Compound, Symmetry, System, Theory, Result, measured
tetragonal Na2CdSnS4, I-4, sheared by +3.38% between the [110] and [001] axes, GGA-PBEsol, static permittivity 8, -
trigonal AlAu, P-3m1, "SL with (m, n) = (4, 4)", SCAN+rVV10, theoretical band gap 0.0 eV, "AlAu (monoclinic B31, P21/m): band gap = 0 eV (metallic, no gap)"
tetragonal Ti3WRu4, P4/mmm, -, PET-OMat-S (machine-learned potential), shear modulus (Hill average) 106.3 GPa; Young's modulus (Hill average) 276.1 GPa; elastic constant C11 394.5 GPa; elastic constant C12 130.8 GPa; elastic constant C13 161.6 GPa; elastic constant C33 356.1 GPa, -
rhombohedral zinc carbodiimide, R-3m, -, HSE, theoretical band gap 3.4 eV, ZnCN2 (I-42d): band gap = 4.32 eV (indirect gap)